Calculated properties

PbSn4S5 (I4/mmm, #139)
functional: r²SCAN
density: 5.581 g/cm³
mean distance to the nearest neighbour: 2.810 Å
lattice constant a: 4.133 Å
lattice constant c: 29.34 Å
mean distance from the S site to its 6 nearest neighbours: 2.927 Å
experiment: PbSn4S5 (montesite): density = 5.66 g/cm³ (natural, massive; species status uncertain)

BP (P-6m2, #187)
functional: rev-vdW-DF2
density: 2.157 g/cm³
mean distance to the nearest neighbour: 1.855 Å
lattice constant a: 3.212 Å
lattice constant c: 7.200 Å
mean distance from the P site to its 3 nearest neighbours: 1.855 Å
experiment: BP (sphalerite, F-43m): density = 2.97 g/cm³ (theoretical (X-ray) density)

HfZrGe2O8 (C2/m, #12)
functional: r²SCAN
density: 6.625 g/cm³
mean distance to the nearest neighbour: 1.925 Å
lattice constant a: 13.33 Å
lattice constant b: 3.116 Å
lattice constant c: 7.261 Å
β of the conventional cell: 115.5 °

Cu2NiSb (Fm-3m, #225)
functional: GGA-PBEsol
density: 9.307 g/cm³
mean distance to the nearest neighbour: 2.612 Å
lattice constant a: 6.032 Å
mean distance from the Sb site to its 8 nearest neighbours: 2.612 Å

Y2Hf2O7 pyrochlore, +1% uniaxial deformation along [001]
functional: r²SCAN
density: 7.522 g/cm³
mean distance to the nearest neighbour: 2.116 Å
shortest distance from O to its first shell of neighbours: 2.059 Å
longest distance from O to its first shell of neighbours: 2.263 Å
mean transverse strain: -0.249 %

Mg2ZrTiO6 (I4mm, #107)
functional: r²SCAN
density: 3.499 g/cm³
mean distance to the nearest neighbour: 1.919 Å
lattice constant a: 5.350 Å
lattice constant c: 9.410 Å
mean distance from the Mg site to its 8 nearest neighbours: 2.523 Å

GeSn2S2Se4 (P3m1)
functional: rev-vdW-DF2
density: 5.286 g/cm³
mean distance to the nearest neighbour: 2.645 Å
lattice constant a: 3.727 Å
lattice constant c: 18.02 Å
mean distance from the Ge site to its 6 nearest neighbours: 2.619 Å

SrHg4S5 (R-3m, #166)
functional: GGA-PBEsol
density: 8.073 g/cm³
mean distance to the nearest neighbour: 2.767 Å
lattice constant a: 3.975 Å
lattice constant c: 47.35 Å
mean distance from the Hg site to its 6 nearest neighbours: 2.756 Å

GeBi4Te7 (P-3m1, #164)
functional: rev-vdW-DF2
density: 7.493 g/cm³
mean distance to the nearest neighbour: 3.081 Å
lattice constant a: 4.389 Å
lattice constant c: 23.94 Å
mean distance from the Bi site to its 6 nearest neighbours: 3.174 Å
experiment: density = 7.638 g/cm³ (trigonal, calculated from lattice parameters), a = 4.348 Å (trigonal)

Na2SnCPO7 (P21/m)
functional: GGA-PBEsol
density: 3.208 g/cm³
mean distance to the nearest neighbour: 1.638 Å
lattice constant a: 5.307 Å
lattice constant b: 6.772 Å
lattice constant c: 9.209 Å
β of the conventional cell: 90.70 °

cubic perovskite CsCaBr3
functional: GGA-PBE
density: 3.564 g/cm³
mean distance to the nearest neighbour: 3.125 Å
lattice constant a: 5.772 Å
mean distance from the Ca site to its 6 nearest neighbours: 2.886 Å
experiment: a = 5.69 Å; CsCaBr3 (Pm-3m): density = 3.72 g/cm³ (Eu2+-doped)

Sr2TiNbO6 (P4/mmm, #123)
functional: GGA-PBEsol
density: 5.510 g/cm³
mean distance to the nearest neighbour: 2.124 Å
lattice constant a: 3.959 Å
lattice constant c: 7.923 Å
mean distance from the Nb site to its 6 nearest neighbours: 1.983 Å

S (Pm-3m, #221)
functional: r²SCAN
density: 3.138 g/cm³
mean distance to the nearest neighbour: 2.569 Å
lattice constant a: 2.569 Å
mean distance from the S site to its 6 nearest neighbours: 2.569 Å
experiment: S (octahedral (orthorhombic), Fddd): density = 2.07 g/cm³ (273 K)

InGaAlP3 (Cm, #8)
functional: GGA-PBE
density: 3.737 g/cm³
mean distance to the nearest neighbour: 2.409 Å
lattice constant a: 13.25 Å
lattice constant b: 3.990 Å
lattice constant c: 5.660 Å
β of the conventional cell: 115.3 °

Na2KTe3 (P-62m)
functional: GGA-PBE
density: 3.557 g/cm³
mean distance to the nearest neighbour: 3.211 Å
lattice constant a: 8.978 Å
lattice constant c: 6.259 Å
mean distance from the Te site to its first shell of neighbours: 3.071 Å

Sc3TaO7 (C222_1, #20)
functional: GGA-PBEsol
density: 5.587 g/cm³
mean distance to the nearest neighbour: 2.015 Å
lattice constant a: 7.205 Å
lattice constant b: 9.991 Å
lattice constant c: 7.065 Å
mean distance from the Sc site to its first shell of neighbours: 2.195 Å